UIrSi3 [I4mm] by DFT-PBEsol -> density of states within about 0.4 eV of the Fermi energy 1.384 states/eV per atom, spin polarization around the Fermi energy 65.84 %, highest spin moment of any atom 1.878 μ_B
MnTi$_{2}$Ba$_{3}$O$_{9}$ [P-3m1], neutral titanium-on-barium antisite (site 1 of 2), 45-atom cell, chemical potentials of the pure elements by vdW-DF2 (remark: doubtful: it includes the strain energy of another functional's geometry) -> energy of formation 3.56 eV
Ti2In5 [P4/mbm], (100) surface, 9.9 Å film by HSEsol -> calculated band-gap energy 0.00 eV [experiment: bulk Ti2In5 (P4/mbm): band gap 0 eV (metallic, no gap)]
β-U$_{2}$N$_{3}$, tungsten incorporated on the uranium sublattice, 1 in every 12 substituted by DFT-r2SCAN -> density of states within about 0.4 eV of the Fermi energy 0.648 states/eV per atom, spin polarization around the Fermi energy 82.88 %, total magnetization of the cell 18 μ_B, highest spin moment of any atom 1.931 μ_B
SnSi$_{11}$ [C222], neutral tin-on-silicon antisite (site 5 of 5), 24-atom simulation cell, Sn-rich chemical potentials by DFT (LDA) (remark: doubtful: it includes the strain energy of another functional's geometry) -> energy of formation 0.51 eV
Ti$_{2}$ZrHfN$_{4}$ [P4/mmm], germanium incorporated on the titanium sublattice, 1 in every 8 substituted by MS2 -> density of states within about 0.4 eV of the Fermi energy 0.394 states/eV per atom
Al$_{2}$BaSi$_{2}$ [I4/mmm] by DFT-PBEsol -> unit-cell edge length a 4.262 Å, lattice constant c 11.68 Å
(110)-oriented AuO surface [P2$_{1}$/c], d$_{slab}$ = 10.9 Å by DFT-r2SCAN -> surface formation energy 1.16 J/m^2
Ti$_{3}$Zr$_{4}$N$_{7}$ [P-1], neutral vacancy on the zirconium sublattice (site 1 of 2), 28-atom cell, chemical potentials of the pure elements by MS1 (remark: doubtful: it includes the strain energy of another functional's geometry) -> energy of formation 2.54 eV
MoNb$_{2}$S$_{6}$, freestanding sheet by GFN1-xTB (tight binding) -> density of states within about 0.4 eV of the Fermi energy 0.853 states/eV per atom
LiMnSb [P4/nmm], neutral Li-on-Mn antisite, 24-atom cell by PBEsol+DMFT -> largest paramagnetic-state d-shell local moment at long times 4.728 μ_B, max. instantaneous d moment 4.759 μ_B
(001)-oriented CrZrB surface [P4/nmm], d$_{slab}$ = 6.7 Å by DFT-r2SCAN -> surface formation energy 1.77 J/m^2
PbSn2CdTe4 [Pmmm] by SevenNet-0 (machine-learned potential) -> mean atomic volume 32.5 A^3/atom
Bi$_{4}$Sb$_{2}$Se$_{9}$ [C2/m] by N12-SX (remark: doubtful: it includes the strain energy of another functional's geometry) -> ΔE$_{mix}$ vs. P-3m1 Bi$_{2}$Se$_{3}$ and P-3m1 Sb$_{2}$Se$_{3}$ -3.794 meV atom⁻¹
ordered In$_{0.375}$Ga$_{0.625}$Sb [P-4m2], cadmium incorporated on the indium sublattice (site 2 of 2), 1 in every 6 substituted by TM (remark: doubtful: it includes the strain energy of another functional's geometry) -> substitutional energy 0.39 eV
(11-20)-oriented MoNbTi surface [P3m1], d$_{slab}$ = 4.5 Å by DFT-HSE06 (remark: doubtful: it includes the strain energy of another functional's geometry) -> surface formation energy 2.45 J/m^2